compound & space group & system & functional & remark & result & expt. \\
\hline
HfTa2C3 & I4/mmm & point defect Mo_Hf, 1 out of 5 & PBEsol & - & energy of substitution 2.10 eV & - \\
InGaSeTe(100) surface & C2 & thickness t = 12.7 Å & PBE & - & surface energy γ 0.07 J/m² & - \\
NiSb2 & Pnnm & - & PBEsol & - & cell volume per atom 20.6 Å3/atom & volume = 20.95 Å³/atom (diffraction) \\
B3C6PN2 & P1 & - & PBEsol & - & calculated band gap 1.60 eV & - \\
La3CuGeSe7 & P63 & point defect Va_Se[0] (site 3 of 3), 24-atom simulation cell, with respect to the elemental phases & MACE-MPA-0+D3(BJ) (machine-learned potential) & - & E_f 1.80 eV & - \\
Na3AgO & Pm-3m & - & PBE & - & harmonic mean of the directional hole effective masses 0.318 m_e & - \\
IrCuAl4(100) surface & I422 & thickness t = 12.1 Å & PBE & doubtful: it includes the strain energy of another functional's geometry & surface energy γ 1.53 J/m² & - \\
rock-salt RbH & Fm-3m & (110) surface, 8.4 Å film & HSE06@PBE & - & calculated band gap 3.08 eV & bulk RbH (Fm-3m): band gap = 4.91 eV (powder, optical transmission) \\
ScTaRuFe & P4mm & - & RPBE & - & electronic density of states near the Fermi level (within about 0.2 eV) 0.354 states/eV per atom; spin polarization near the Fermi level 37.59 %; maximum local spin moment 0.338 Bohr magnetons & - \\
TiSnSe4 & P3m1 & Bi substituting for Sn, 1 in 4 & LDA & doubtful: it includes the strain energy of another functional's geometry & energy of substitution 1.08 eV & - \\
TiSi(010) surface & Cmmm & thickness t = 12.7 Å & SevenNet-l3i5 (machine-learned potential) & - & surface energy γ 1.22 J/m² & - \\
Mg2ZnCd3O6 & Cm & - & PBEsol & - & calculated band gap 0.63 eV & - \\
Y3C2Br & P-3m1 & - & PET-OMat-S (machine-learned potential) & - & E_f -0.87 eV atom⁻¹ & - \\
PbSb2O6-type CaSb2O6(11-20) surface & - & thickness t = 10.5 Å & HSE06@PBE & - & E_vac − E_CBM 4.98 eV & - \\
Hf2ZrSe3Te3 & P3m1 & point defect Ti_Hf (site 2 of 2), 1 out of 8 & r²SCAN & - & electronic density of states near the Fermi level (within about 0.4 eV) 0.196 states/eV per atom & - \\
Gd2LuScO6 & P21/c & - & PBE & doubtful & E_f -3.46 eV atom⁻¹ & - \\